DFT results

- LiMgLa2Ru2Si4 in C222, +3% biaxial strain parallel to (001): PBEsol volume per atom 18.6 Å3/atom
- MoPt3Cu2 in P4/mmm, +0.5% biaxial strain parallel to (001): EAM (force field) volume per atom 13.8 Å3/atom
- La2CdZnBi2O2 in P-4m2: MACE-MPA-0 (machine-learned potential) volume per atom 23.4 Å3/atom
- CdBeSeTe in R3m: PET-OMat-S+D3(BJ) (machine-learned potential) volume per atom 25.0 Å3/atom
- PtTiNb2S8 in P3m1, at 4.5 GPa: rev-vdW-DF2 volume per atom 17.5 Å3/atom
- MoWCo4Ni2 in Cmmm, -1.2% biaxial strain in the (010) plane: PBEsol volume per atom 11.2 Å3/atom
- Ba3FeSn2O9 in P-3m1, uniaxial [11-20] strain of +0.8%: optPBE-vdW volume per atom 14.0 Å3/atom
- TiMo3SSe7 in Cm, P = 2 GPa: rev-vdW-DF2 volume per atom 19.5 Å3/atom
- LiCoSe2 in R-3m: OFR2 volume per atom 16.4 Å3/atom
- BaAu2HfTe4 in I222: PET-OMAD-S (machine-learned potential) volume per atom 32.4 Å3/atom
- Ti2Fe2Ir2SnAl in P-4m2, uniaxial [110] strain of -3%: HSE06 volume per atom 13.9 Å3/atom
- CaAuGa6 in P4/mmm, at 5 GPa: r2SCAN volume per atom 18.2 Å3/atom
- Ruddlesden–Popper Li2SrNb2O7 in I4/mmm, +1% biaxial strain parallel to (001): r2SCAN volume per atom 11.8 Å3/atom; vs experiment: unstrained Li2SrNb2O7 (I4/mmm): volume = 11.76 Å³/atom (diffraction)
- ordered Si0.5Sn0.5 in Cm, -1.5% biaxial strain parallel to (001): LDA volume per atom 27.4 Å3/atom
- WNi4 in I4/m: HSE12s volume per atom 11.2 Å3/atom; vs experiment: volume = 11.67 Å³/atom (diffraction)
- Hf2ZrMoN2 in Amm2: r2SCAN+rVV10 volume per atom 14.5 Å3/atom